(10-10) MgYNi2Si2 surface in #164, 13.9-Å-thick slab | r2SCAN | E_surf 2.1 J/m^2
CaNiAgGe in P4/nmm | HSE06 | density of states within about 0.4 eV of the Fermi energy 0.455 states/eV per atom
Cu2HgGeSe3Te in #8, substitutional silicon impurity at the germanium site, 1 in every 4 substituted | vdW-DF3-opt2 | density of states within about 0.4 eV of the Fermi energy 0.159 states/eV per atom
Ac2Cd2AsPO2 in #74 | SevenNet-0 (machine-learned potential) | bulk modulus B 75 GPa
Ni6Au2Sn9Pb3 in #6 | PBEsol | density of states within about 0.4 eV of the Fermi energy 0.414 states/eV per atom | excess enthalpy over a mechanical mixture of R-3m Ni3AuSn6 and R-3m Ni3AuPb6 12.55 meV per atom
ordered InTe0.5Se0.5 in #8, isolated sheet, 2-layer slab | HSE06+D3 | calculated E_g^dir 2.047 eV | hole effective mass m_h* harmonically averaged over directions 1.909 m_0
CoSeBr in #12 | r2SCAN+rVV10 | volume per atom 21 A^3/atom
ordered Sc7Hf0.5Ti0.5 in #38, neutral scandium vacancy (site 1 of 7), 32-atom supercell, elemental reference states | PET-MAD-S 1.6 (machine-learned potential) | E_form 1.8 eV
Y2PdGa in Fm-3m, Hf substituting for Y, 1 in 16 | SG4 | density of states within about 0.4 eV of the Fermi energy 0.667 states/eV per atom
Ca2ScTaO6 in #225 | r2SCAN | formation energy from the elements -3.4 eV per atom
(10-10) Ti6In2O surface in #164, 10.2-Å-thick slab | PBEsol+DMFT | maximum dynamically screened moment of a d shell in the paramagnetic state 0.507 μB | maximum short-time (τ = 0) d-shell moment 1.720 μB | mass enhancement m*/m 1.454
KAuCl2 in P63/mmc, (11-20) surface, 12.4 Å film | HSE06 | VBM depth below vacuum 6.7 eV
pyrite-type SiN2, substitutional boron impurity at the nitrogen site, 1 in every 16 substituted | LDA (remark: doubtful: the moment doesn't fit the electron count, so bands are partly filled on this k-mesh) | calculated widest band gap in the vicinity of the Fermi level 2.977 eV | calculated electronic gap between occupied and empty levels 0.000 eV
β-TaNO in P21/c, P substituting for N, 4.17% P | LDA | calculated widest band gap in the vicinity of the Fermi level 1.212 eV | calculated electronic gap between occupied and empty levels 1.212 eV; vs expt.: undoped TaNO (P21/c): band gap = 2.37 eV (powder, optical)
Rh2Ga2Ge in P-3m1, Si substituting for Ga, 1 in 12 | HSE06 | density of states within about 0.4 eV of the Fermi energy 0.327 states/eV per atom
CaBi2HfO6 in #146 | r2SCAN | a-axis lattice constant 5.902 Å | unit cell dimension c 14.81 Å